First-principles data

14H-SiC ((10-10) biaxial strain, ε = -1.5%) was studied in DFT-PBE, where its lattice constant c equals 34.90 angstrom, its volumetric mass density equals 3.252 g/cm³, its average nearest-neighbour interatomic distance equals 1.876 angstrom, its shortest C–X distance (X in the first shell) equals 1.875 angstrom, its distance from carbon to the furthest atom in its first coordination sphere equals 1.891 angstrom and its ε_⊥ (normal to the (10-10) plane) equals 0.509 %. As measured, unstrained SiC (P3m1) has a = 3.08, c = 35.277 Å (diffraction). As measured, unstrained SiC (moissanite (hexagonal), P63mc) has a density of 3.2 g/cm³.

Within DFT-PBEsol, monoclinic SiO2 (C2/c) (uniaxial strain ∥ [010]: -4.5%) (remark: doubtful) is found to have a lattice constant c of 8.707 angstrom.

Within DFT-PBE, tetragonal ordered Pb2AlTa0.5Nb0.5O6 (I4/mmm) (remark: doubtful) is found to have a lattice constant c of 15.80 angstrom.

argutite (GeO2) (uniaxial strain ∥ [100]: -1.6%) was studied in DFT-PBE, where its lattice constant c equals 2.913 angstrom, its volumetric mass density equals 5.972 g/cm³, its average nearest-neighbour interatomic distance equals 1.901 angstrom, its shortest Ge–X distance (X in the first shell) equals 1.901 angstrom, its distance from germanium to the furthest atom in its first coordination sphere equals 1.940 angstrom and its strain averaged over the two transverse directions equals 0.486 %. In experiments on unstrained GeO2 (rutile, P42/mnm), a = 4.395, c = 2.859 Å. In experiments on unstrained GeO2 (tetragonal, P42/mnm), the density is 6.28 g/cm³ (single crystal).